Computed values

[r2SCAN+rVV10] AgCdInPo3 (space group Cm): B_0 = 38 GPa
[r2SCAN+rVV10] Na4BaAs2 (space group R-3m, No. 166): net spin moment = 0.00 Bohr magnetons per atom
[r²SCAN] Cu6MgO8 (space group Fm-3m, No. 225) (remark: the magnetic order is undecided): largest atom-resolved magnetic moment = 0.46 μB, saturation magnetization = 0.13 T, Fermi-level spin polarization magnitude = 64 %, magnetic energy difference ΔE = E_other − E_FM (lowest-energy other order) = -12 meV per magnetic atom
[r²SCAN] FeCuZn (space group P4/nmm): density = 8.32 g/cm³, decomposition energy (negative if stable) = 75 meV/atom, cohesive energy of the solid = 3.34 eV atom⁻¹, D(E_F) = 0.44 per eV per atom
[r2SCAN+rVV10] Al2Si2O7 (space group C2/c, No. 15): B_0 = 148 GPa
[r2SCAN+DMFT at 600 K with a fixed double counting, paramagnetic] Fe2P (space group P-62m): charge gap of the paramagnetic DMFT solution = 0.0 eV, maximum DMFT instantaneous local moment √⟨m_z²⟩ = 1.90 μB, largest long-lived local moment along one axis in paramagnetic DMFT = 0.87 μB; vs lab value: band gap = 0 eV (metallic, no gap)
[r²SCAN] Li3Mg5PbBi3 (space group R3m, No. 160): E_f = -0.45 eV atom⁻¹
[r²SCAN] Fe3Co4Ga (space group Im-3m, No. 229): net spin moment = 1.86 Bohr magnetons per atom
[optB86b-vdW] SrCu6As4 (space group I4/mmm): net spin moment = 0.00 Bohr magnetons per atom
[LDA] BaAg2Al3 (space group P6/mmm, No. 191), compare: elements: LDA equilibrium volume = 20.25 Å³ per atom, LDA formation energy = -0.301 eV atom⁻¹
[r²SCAN] Sc7Mn6Ge8 (space group I4/mmm, No. 139): volume per atom = 17.2 Å³ per atom
[r²SCAN] TaCoB2 (space group Pnma), (410) surface, no spin: surface energy = 3.27 J m-2